First-principles data

formula	space group	experimental value	functional	result
Ag8 Ga4 La1	I4/mmm	-	DFT-r2SCAN	CIELAB lightness 86; a* value -1; CIE b* 4; CIELAB chroma C* 4
Ti3NbMo	C2/m	-	DFT-r2SCAN	cell volume per atom 16.9 A^3/atom
Cs2UNpS4	P2/m	-	r2SCAN+rVV10	total magnetic moment per atom 0.00 μB/atom
Cr2 Fe1 S4	C2/m	-	DFT-r2SCAN	electric field gradient Vzz at Fe -2.23 ×10²¹ V/m²; Fe quadrupolar asymmetry parameter ηQ 0.54; electric field gradient Vzz at Cr -0.85 ×10²¹ V/m²; Cr quadrupolar asymmetry parameter ηQ 0.26; Cr NQCC (absolute value) 3.08 MHz; highest ν_NQR(Cr) 1.56 MHz
Al1 C1 La2 Y1	P4/mmm	-	DFT-r2SCAN	unscreened intraband plasma energy 1.65 eV; lowest plasmon energy 12.02 eV; solar absorptivity of the opaque material 50 %; visible transmittance T_vis at a film thickness of 10 nm 26 %; hyperbolic spectral bandwidth Δ(ħω) 0.00 eV; mean ε2 over 800–2500 nm (interband only, no Drude term) 24
Au6 Hf1 Mg1	C2/m	-	DFT-r2SCAN	mean ε2 over 800–2500 nm (interband only, no Drude term) 43
Ir1 Mg2 O8 Rh1	Cmmm	-	DFT-r2SCAN	optical absorption per unit volume of a small spherical particle in water between 400 and 700 nm 24 μm²/μm³; optical absorption per unit volume of a small spherical particle in water between 700 and 1350 nm 5.0 μm²/μm³
Al1 Cu1 Nb1	I4mm	-	DFT-r2SCAN	mean ε2 over 800–2500 nm (interband only, no Drude term) 32
Ca16 Mg12 Pd1	Cm	-	DFT-r2SCAN	E_f -0.07 eV atom⁻¹
Mg3ScS4	Cmmm	-	DFT-r2SCAN	total magnetic moment per atom 0.00 μB/atom
As1 P3 Sr6	P21/c	-	r2SCAN+rVV10	G 16.5 GPa; elastic modulus 42.3 GPa; Poisson ratio 0.28; density ρ 3.43 g cm⁻³; bulk modulus 31.3 GPa; universal anisotropy 0.50
Ca2 Ni1 P1	Amm2	-	DFT-r2SCAN	Ni 3d orbital occupancy per atom 9.1; band center ε_3d − EF of occupied Ni states -1.79 eV; P 3p orbital occupancy per atom 4.6; band center ε_3p − EF of occupied P states -3.59 eV
Hf3 In2 Nb1	Cmmm	-	DFT-r2SCAN	second-order elastic constant C11 176 GPa; second-order elastic constant C12 69.3 GPa; second-order elastic constant C13 110 GPa; second-order elastic constant C22 195 GPa; second-order elastic constant C23 89.7 GPa; second-order elastic constant C33 157 GPa
Ga1 La2 Si1	Amm2	-	DFT-r2SCAN	shortest Ga–Si distance 2.57 angstrom; shortest La–Ga distance 3.20 angstrom; shortest La–Si distance 3.20 angstrom
Cu2(OH)3Cl	P21/m	refractive index 1.8 (at 589 nm, middle principal value)	r2SCAN+rVV10 shifted to the HSE06 gap	refractive index at 589 nm for light polarized at 19° to a 1.80; 589 nm refractive index for polarization 23° off the c-axis 1.86; nb(589 nm) 1.89
Ag1 Ca1 Sb1	F-43m	-	r2SCAN+rVV10	average electron effective mass 0.38 m₀